At the DFT-PBE level, Bi2LuO4Cl [No. 123] shows an incompressibility of 68 GPa. According to r²SCAN+rVV10, ordered Cs0.5K0.5H [No. 164] has a calculated smallest valence-to-conduction band separation at the same k-point of 2.93 eV. At the RPBE against the same mixture level, Rh3La2Ge5 [No. 72] (compare: mixture) shows a RPBE energy relative to the mixture of competing phases of -5 meV atom⁻¹. According to DFT-r2SCAN, ReNiO4 [No. 14] has a mean atomic volume of 10.5 Å3/atom. In experiments on ThBa2S6 (P42/nmc), the volume is 26.68 Å³/atom (100 K, diffraction). According to r²SCAN+rVV10, ThBa2S6 [No. 137] has a mean atomic volume of 26.9 Å3/atom. According to G0W0 with spin-orbit coupling, Na2SBr6 [No. 148] has a calculated electronic band gap of 3.31 eV. At the r²SCAN+U+rVV10 level, FeCuCl6 [No. 146] shows a max. atomic moment of 4.04 μ_B, a magnetization of 0.00 T and a FM stabilisation energy against the most favourable competing order of -3 meV per magnetic atom. According to DFT-r2SCAN, Ni2Fe6C [No. 225] has a mean atomic volume of 10.9 Å3/atom.